First-principles data

trigonal Li$_{2}$ZrN$_{2}$ in P$\bar{3}$m1, +2% uniaxial strain parallel to [11$\bar{2}$0] by PBEsol (remark: without LO-TO splitting) → ω$_{max}$(Γ) 620 cm⁻¹
trigonal ordered In$_{0.5}$Ga$_{0.5}$P in P3m1, +2.4% uniaxial strain parallel to [0001] by PBEsol → lattice constant a 3.965 Å, c lattice constant 6.750 Å, density ρ 4.455 g/cm^3, mean distance to the closest neighbouring atom 2.423 Å, shortest Ga–neighbor distance in the first coordination shell 2.387 Å, longest Ga–X distance (X = first-shell neighbor) 2.418 Å
ZnO, +2.25% uniaxial strain parallel to [0001] by MACE-MPA-0 (machine-learned potential) (remark: without LO-TO splitting) → ω$_{max}$(Γ) 499 cm⁻¹; vs observed: unstrained ZnO (P63mc): highest zone-centre phonon = 551.7 cm⁻¹ (single crystal, 10 K, inelastic neutron scattering)
tetragonal TiAg$_{2}$Al in P4mm by PBE → average DOS within approximately ±0.2 eV of the Fermi level 0.610 states/eV per atom, Fermi-surface average of v$_{F}$ 3.929 10⁵ m/s
Al2AsSb in P-4m2, at 1 GPa by PBE0 → calculated smallest direct gap 1.971 eV
trigonal SbCuS$_{2}$ in P3m1 by revPBE (remark: without LO-TO splitting) → ω$_{max}$(Γ) 293 cm⁻¹; vs observed: SbCuS2 (chalcostibite, Pnma): highest zone-centre phonon = 335 cm⁻¹ (film, Raman)
tetragonal TiHfCO in P4/mmm by r2SCAN → elastic Debye temperature θ$_{D}$ 598.9 K
tetragonal LiAg in P4/mmm by PBEsol (remark: doubtful: the cell and its end members may not have kept one structure) → mixing energy relative to Li and Ag in the Fm$\bar{3}$m structure -190.3 meV per atom
cubic ordered Sr$_{0.25}$Ca$_{0.75}$O in Pm$\bar{3}$m by PBEsol → polycrystalline transverse sound velocity 4.337 km s⁻¹, elastic Debye temperature θ$_{D}$ 585.7 K
cubic YNiSb in F$\bar{4}$3m, +2.4% (001) biaxial strain by PET-OMAD-S (machine-learned potential) → average volume per atom 21.3 Å3/atom; vs observed: unstrained YNiSb (F-43m): volume = 20.96 Å³/atom (diffraction)
trigonal ordered In$_{0.5}$Al$_{0.5}$N in P3m1 by PBEsol → elastic Debye temperature θ$_{D}$ 527.9 K
LaB6 in Pm-3m, at 10 GPa by PBEsol → electron-phonon coupling constant λ 0.186, electronic mean free path ℓ at 300 K 30.52 nm; vs observed: LaB6 (Pm-3m) at ambient pressure: electron–phonon coupling constant = 0.33 (by McMillan's formula, from superconducting transition temperature)
cubic NaBr in Fm$\bar{3}$m, fixed NaCl cell by PBEsol+D3 → electron effective mass m* 0.29 m_0
Si by PBEsol → relative permittivity ε$_{r}$ (electronic contribution, averaged over directions) 13.36, isotropic average of the lattice thermal conductivity tensor at 300 K 127.9 W/(m·K), κ$_{l}$,avg (300 K, no isotope scattering) 134.3 W/(m·K), static refractive index n(0) averaged over directions 3.656, refractive index difference n$_{e}$ − n$_{o}$ 0.000; vs observed: electronic permittivity = 12 (rounded value), thermal conductivity = 1.5 W/(cm K) (diamond), refractive index = 3.42 (at 4000 nm)
hexagonal SiC in P$\bar{6}$m2 by PBEsol → modulus of rigidity (Hill average) 157.9 GPa, Hill-averaged Young's modulus 374.9 GPa, elastic stiffness c11 475.4 GPa, elastic stiffness c12 90.66 GPa, elastic stiffness c13 33.98 GPa; vs observed: SiC (alpha, P63mc): shear modulus = 192 GPa (293 K); SiC (α, P63mc): Young's modulus = 430 GPa (polycrystal, dynamic resonance)
L12 ZrIr$_{3}$ by PBEsol → lattice constant a 3.933 Å, density ρ 18.22 g/cm^3, mean distance to the closest neighbouring atom 2.781 Å, shortest Zr–neighbor distance in the first coordination shell 2.781 Å, longest Zr–X distance (X = first-shell neighbor) 2.781 Å; vs observed: a = 3.943 Å (Cu3Au type)